Computed values

According to DFT (PBEsol), NiAs-type manganese selenide (+1% uniaxial strain parallel to [1-100]) has a highest spin magnetic moment among all atomic sites of 3.926 Bohr magnetons. At the DFT (PBEsol) level, lithium chromium oxide (LiCrO2) [C2/m, No. 12] shows a highest spin magnetic moment among all atomic sites of 2.232 Bohr magnetons. As measured, LiCrO2 (R-3m) has an ordered moment of 2.68 μB (for Cr, give or take 0.13).